DFT results

- (100)-oriented CaN<sub>2</sub> surface (space group I4/mmm), d<sub>slab</sub> = 3.5 Å: LDA WF 3.19 eV
- (001)-oriented GaAl<sub>2</sub> surface (space group C2/c), d<sub>slab</sub> = 11.5 Å: PBEsol WF 4.18 eV
- (110)-oriented CoAgAl<sub>2</sub> surface (space group P4/mmm), d<sub>slab</sub> = 6.1 Å: PBEsol DOS within ~0.2 eV of E<sub>F</sub> 0.718 states/eV per atom, largest local spin magnetic moment μ<sub>spin</sub> 0.374 μ_B
- ordered Hf<sub>0.5</sub>Zr<sub>0.5</sub>C (space group R-3m): SCAN DOS within ~0.4 eV of E<sub>F</sub> 0.123 states/eV per atom
- (001)-oriented TiGe<sub>2</sub>O<sub>6</sub> surface (space group C2), d<sub>slab</sub> = 17.6 Å: revTPSS ionization potential (IP) 8.17 eV
- ordered Zr<sub>0.75</sub>Ti<sub>0.25</sub>S<sub>2</sub>, nanosheet: r²SCAN mean NN distance 2.499 Å, thickness between the outermost atoms 2.914 Å, unit-cell edge length a 6.282 Å, lattice constant b 7.263 Å, average nearest-neighbor distance around Zr (CN = 6) 2.562 Å
- alpha-GeSe (space group Pnma): rev-vdW-DF2 volume 23.6 Å^3/atom [experiment: volume 22.57 Å³/atom (diffraction)]
- MgHgSeTe (space group R3m), neutral interstitial F atom, 28 atoms per supercell: PBEsol largest displacement of a host atom 0.518 Å
- marcasite FeS<sub>2</sub>, neutral S-on-Fe antisite, 24 atoms per supercell: PBE average outward breathing displacement of the defect's nearest neighbours 0.159 Å, largest displacement of a host atom 0.184 Å
- (001)-oriented rock-salt CaTe surface, d<sub>slab</sub> = 12.6 Å: HSE06 EA 2.62 eV [experiment: CaTe (Fm-3m): electron affinity 3.53 eV (temperature dependence of conductivity and thermionic emission)]
- GeSiN<sub>2</sub>O (space group Cm), neutral vacant O site (next to 2 Si), 30-atom supercell, referenced to the pure elements: RPBE (remark: doubtful: it includes the strain energy of another functional's geometry) E<sub>f</sub> 4.97 eV
- HfTiIr<sub>2</sub>Si<sub>4</sub> (space group Pm), neutral vacant Hf site, 32 atoms per supercell: PBE DOS within ~0.4 eV of E<sub>F</sub> 0.503 states/eV per atom